Computed values

formula	space group	case	theory	volume [Å³ per atom]	measured
Sr2TiSnO6	P4/mmm	P4/mmm order with 67% unlike pairs	MACE-MPA-0 (machine-learned potential)	13	-
Al$_{3}$GePd$_{3}$Pt	R3, No. 146	-0.8% biaxial strain in the (0001) plane	PET-OMAD-S (machine-learned potential)	14	-
beta-Cu2HgI4	I-42m	-	GGA-PBEsol	32	volume 32.45 Å³/atom (diffraction)
TiW$_{3}$	P2/m, No. 10	-0.75% uniaxial strain along [001]	DFT-LDA	15	-
AsIn$_{5}$P$_{4}$	R3m, No. 160	-3% biaxial strain in the (0001) plane	GGA-PBE	26	-
B$_{2}$Co$_{2}$La	I4/mmm, No. 139	+1.6% biaxial strain in the (001) plane	GGA-PBEsol	13	-
HfTi2Ta3N6	Pmm2	+1.5% uniaxial strain along [001]	GGA-PBE	11	-
wurtzite CdTe	-	-	PBE+D3	35	CdTe (F-43m): volume 34.01 Å³/atom (diffraction)
HfO$_{6}$Pb$_{2}$Sn	P4/mmm, No. 123	at 2.5 GPa	GGA-PBE	14	-
cubic O$_{3}$SnSr	Pm$\bar{3}$m, No. 221	-	r2SCAN meta-GGA	13	O3SnSr (Pnma): volume 13.07 Å³/atom (diffraction)
HfZr2WI12	R-3m	-	GGA-PBEsol	44	-
AgNi	P$\bar{6}$m2, No. 187	-	DFT-LDA	13	-
CsF$_{6}$Sb	R$\bar{3}$, No. 148	-	GGA-PBEsol	19	volume 18.62 Å³/atom (diffraction)
Co$_{3}$Cu$_{2}$Ni$_{3}$	R$\bar{3}$m, No. 166	at 5 GPa	GGA-PBE	11	-
cubic double perovskite Ba$_{2}$BiO$_{6}$Sb	-	-1% uniaxial strain along [111]	SevenNet-0 (machine-learned potential)	16	unstrained Ba2BiO6Sb (Fm-3m): volume 15.79 Å³/atom (diffraction)
NiRuSi$_{2}$V$_{2}$	R3m, No. 160	-	PET-OMat-S (machine-learned potential)	15	-
Na$_{2}$S$_{3}$	Cmc2$_{1}$, No. 36	-	GGA-PBE	22	-
HfSnS4	P-4m2	-	GGA-PBEsol	21	-
N$_{2}$TiZr	P4/mmm, No. 123	-0.5% biaxial strain in the (110) plane	GGA-PBEsol	11	-
CoGe$_{2}$HfSi$_{2}$	R3m, No. 160	-2% biaxial strain in the (11-20) plane	AM05	16	-
O$_{6}$Si$_{2}$Zr	C222, No. 21	at 4.5 GPa	rigid-ion Morse (force field)	17	-
TiSiC2	R3m	-	PET-OMAD-S (machine-learned potential)	12	-
NaSn$_{3}$	Pm$\bar{3}$m, No. 221	+1.2% uniaxial strain along [001]	MACE-MPA-0 (machine-learned potential)	27	-
YLuSi2O7	C2	+0.8% biaxial strain in the (001) plane	PET-OMAD-S (machine-learned potential)	13	-